With DFT (PBEsol), we obtain for rhombohedral Pd₆SeTe₃ [R3, no. 146] a bulk modulus of 97 GPa.
Calculations on trigonal PdRh [P3̄m1, no. 164] with PBEsol+DMFT yield a largest lasting moment of a d shell in the paramagnet of 0.244 μB, a largest instantaneous moment of a d shell of 1.342 μB and a mass enhancement of the quasiparticles of 1.270.
With DFT (PBEsol), we obtain for orthorhombic Ga₂InPd₃Rh₃Zn₃ [Cmm2, no. 35] (pressure: 8 GPa) (remark: without LO-TO splitting) a highest zone-center phonon of 260 cm-1.
Calculations on hexagonal BiFTe [P6₃mc, no. 186] with DFT (PBEsol) yield a lowest optical phonon at the zone centre (negative if imaginary) of 10.84 cm⁻¹, a mean electronic relative permittivity of 9.825 and a long-wavelength refractive index (mean over directions) of 3.135.
With MEAM (force field), we obtain for Ti3Pt4 [I4/mmm] (-0.8% uniaxial strain along [100]) an energy relative to the unstrained cell of 0.125 meV/atom and a uniaxial stress, positive in tension of -0.295 GPa.
Calculations on rhombohedral F₂Lu₂OSe [R3̄m, no. 166] with SevenNet-l3i5 (machine-learned potential) yield a volume of 15 Å³/atom.
With HSEsol, we obtain for tetragonal AuO₂Rb₅Te [P4/mmm, no. 123] (keeping the K₅AuO₂Te lattice) a calculated smallest direct gap of 2.414 eV.
With MACE-MPA-0 (machine-learned potential), we obtain for BaSi2 [P4332] a formation energy of -0.3 eV/atom. Experimentally, BaSi2 (Pnma) has a formation enthalpy of -140 kJ/mol (powder, Knudsen effusion vapour pressures).
Calculations on orthorhombic P₂W [Cmc2₁, no. 36] with r2SCAN meta-GGA yield a resistivity at 300 K of 34 μΩ cm.
With DFT (PBEsol), we obtain for orthorhombic PdPtW [Cmcm, no. 63] (+3.6% equibiaxial strain in (100)) a density of states within about 0.2 eV of the Fermi level of 0.635 states/eV per atom, an energy relative to the unstrained cell of 65.68 meV/atom and a mean in-plane stress, positive in tension of 18.58 GPa.
Calculations on hexagonal Al₂CaCu₄Hf [P6̄m2, no. 187] with HSE06 hybrid DFT yield a density of states within about 0.2 eV of the Fermi level of 0.363 states/eV per atom.
Calculations on VCo3Al2 [P4/mmm] with r2SCAN meta-GGA (remark: without LO-TO splitting) yield a highest zone-center phonon of 364 cm-1.
With r2SCAN meta-GGA, we obtain for FePd2Cu [P4/mmm] (-0.75% uniaxial strain along [001]) a volume of 14 Å³/atom.
With DFT (PBEsol), we obtain for Ta4Ga2CN [P-3m1] (on the lattice of Ta4Al2CN) a resistivity at 300 K of 24 μΩ cm.
Calculations on tetragonal CuNNi [P4/nmm, no. 129] (pressure: 12 GPa) with r2SCAN-L yield a volume of 9 Å³/atom.
With r2SCAN meta-GGA, we obtain for orthorhombic Al₃BSb₄ [Amm2, no. 38] a density of 4.522 g/cm³, a mean distance to the nearest neighbour of 2.492 Å, a lattice constant a of 4.196 Å, a lattice constant b of 8.446 Å, a lattice constant c of 11.99 Å and a mean distance from the Sb site to its first shell of neighbours of 2.548 Å.